Computed values

Fe5Ni6Ga [C2/m, monoclinic] by MACE-MPA-0 (machine-learned potential) -> compression modulus 176 GPa
cubic perovskite SrVO3 by PBEsol -> average volume per atom 11.1 Å³/atom [experiment: volume 11.32 Å³/atom (diffraction)]